Simulation summary

1. Na5H4F in R-3m: r²SCAN V/N 13 Å³ per atom
2. platinum sulfide (PtS2) in Pnnm: PBEsol electronic density of states near the Fermi level (within about 0.2 eV) 0.426 states/eV per atom, G_Hill 26.84 GPa, E_Hill 75.50 GPa, ν_VRH 0.406, speed of sound (longitudinal, polycrystalline) 4.558 km/s, transverse elastic wave velocity in the polycrystal 1.811 km/s
3. In2B6N5P3 in P3m1: r²SCAN V/N 10 Å³ per atom
4. scandium indium telluride (Sc2InTe) in R-3m: HSEsol Debye temperature derived from elastic moduli 271.1 K
5. IrCuAl2 intermetallic in Cmme, -2.4% strain along [010], no Poisson relaxation: PET-OMat-S (machine-learned potential) strain energy Es 8.219 meV atom⁻¹, uniaxial normal stress (compression negative) -8.362 GPa
6. MgIrLi2 intermetallic in P4/mmm: HSE06 (remark: doubtful) electronic density of states near the Fermi level (within about 0.2 eV) 0.249 states/eV per atom, mean Fermi velocity ⟨vF⟩ 9.806 10⁵ m/s
7. Fe6Co2PdNi intermetallic in P4mm: MACE-MPA-0 (machine-learned potential) incompressibility 187 GPa
8. barium vanadium fluoride (BaVF6) in R-3: optB88-vdW+SOC (remark: doubtful: so small a gap may close between the k-points) theoretical electronic band gap 0.1 eV
9. RhPt2AlGa intermetallic in Cmmm: r²SCAN unit-cell parameter a 2.932 Å, cell length b 16.82 Å, unit-cell parameter c 5.926 Å, volumetric mass density 13.41 g cm⁻³, mean nearest-neighbour distance 2.555 Å, minimum first-shell distance around Al 2.546 Å
10. titanium chromium aluminum carbide (TiCr2AlC2) in P63/mmc: HISS theoretical electronic band gap 0.0 eV
11. Cu3AsSe4 in I-42m, +5.4% shear strain between [100] and [001]: PBEsol+D3(BJ) electronic density of states near the Fermi level (within about 0.2 eV) 0.329 states/eV per atom
12. BaSrCa2Sb2O in I4mm: PBEsol electron effective mass 0.14 m0
13. InGa2Al3P6 in R3: GFN1-xTB (tight binding) elastic modulus C44 28.35 GPa, ν_VRH 0.286, HV (empirical estimate) 5.311 GPa, speed of sound (longitudinal, polycrystalline) 6.046 km/s, transverse elastic wave velocity in the polycrystal 3.308 km/s, Debye temperature derived from elastic moduli 389.4 K
14. magnesium mercury telluride (MgHg5Te6) in R32: r²SCAN ΔEf -0.2 eV per atom
15. TaAu2 intermetallic in Cmmm: SevenNet-0 (machine-learned potential) incompressibility 172 GPa
16. NaAlSiS4 in I-4: PBEsol+D3(BJ) (remark: doubtful) electron effective mass 0.49 m0
17. Pb3Be3S2Se4 in Cm: r²SCAN V/N 25 Å³ per atom
18. uranium cobalt silicide (UCo2Si2) in Fmmm, +1% (001) biaxial strain: r²SCAN electronic density of states near the Fermi level (within about 0.4 eV) 0.666 states/eV per atom, spin polarisation near the Fermi level 13.98 %, maximum site-projected spin moment 2.139 μB
19. Ti6C3S2 in C2/m, +1% (100) biaxial strain: LDA electronic density of states near the Fermi level (within about 0.4 eV) 0.537 states/eV per atom
20. bismuth oxide (BiO2) in I41/amd: PBEsol V/N 18 Å³ per atom; vs lab value: BiO2 (P21/m): volume = 23.80 Å³/atom (298 K, diffraction)
21. Na2AlH5 in P4/mmm: SCAN ΔEf -0.2 eV per atom
22. tin hydride (SnH8) in I-4m2, under 1 GPa pressure: HSE06+D3 (remark: doubtful: two programs disagree under rev-vdW-DF2) unit-cell parameter a 5.315 Å, unit-cell parameter c 7.373 Å
23. C6F4I2 in P21/c, -2% (001) biaxial strain: r2SCAN+rVV10+SOC theoretical electronic band gap 3.2 eV
24. SnSi8C in R3m: r²SCAN elastic modulus C33 223.2 GPa, elastic modulus C44 54.06 GPa, ν_VRH 0.251, HV (empirical estimate) 8.306 GPa, speed of sound (longitudinal, polycrystalline) 7.376 km/s, transverse elastic wave velocity in the polycrystal 4.255 km/s
25. Sr2CaMgCl8 in Immm: PBEsol V/N 28 Å³ per atom
26. PdS2O5 in C2/c, +2.4% (010) biaxial strain, out-of-plane dimension fixed: r2SCANh theoretical smallest valence-to-conduction band gap at the same k-point 2.058 eV
27. tin mercury zinc telluride (SnHg2Zn3Te6) in C2: PBEsol electronic density of states near the Fermi level (within about 0.4 eV) 0.337 states/eV per atom
28. Ca3Nb2TiO9 in P-3m1: HISS theoretical electronic band gap 0.0 eV
29. PtAgCuAl in Pmmm, +0.8% biaxial strain in the (001) plane: PBEsol electronic density of states near the Fermi level (within about 0.2 eV) 0.380 states/eV per atom, mean Fermi velocity ⟨vF⟩ 6.908 10⁵ m/s, strain energy Es 1.217 meV atom⁻¹, average in-plane normal stress (+ tensile, − compressive) 1.732 GPa
30. Ta2PdNi3Al2 intermetallic in P3m1: r2SCAN-L (remark: doubtful: the average over energy may be far from the value at the Fermi level itself, and can even change the other way) electronic density of states near the Fermi level (within about 0.2 eV) 0.531 states/eV per atom
31. TaRh5 in Cmmm, +1% biaxial strain in the (010) plane: PBEsol V/N 14 Å³ per atom
32. strontium titanium nickel arsenide (SrTiNiAs2) in I-4m2: PBEsol V/N 20 Å³ per atom